First-principles data

Compound, Space group, System, Method, Remark, top zone-centre optical mode [cm^-1], expt.
ordered Mg0.25Hg0.25Zn0.5S, I-42m, -, GGA-PBEsol, without LO-TO splitting, 372, -
Rh2CdSn3, Fmmm, -, PET-MAD-S 1.6 (machine-learned potential), without LO-TO splitting, 208, -
Ra2SrS3, Immm, -, r²SCAN, without LO-TO splitting, 212, -
WC-type MoP, -, "under biaxial strain of +3% in the (11-20) plane, other dimensions fixed", HSE, without LO-TO splitting, 389, "unstrained MoP (P-6m2): highest zone-centre phonon 409 cm⁻¹ (single crystal, Raman at room temperature)"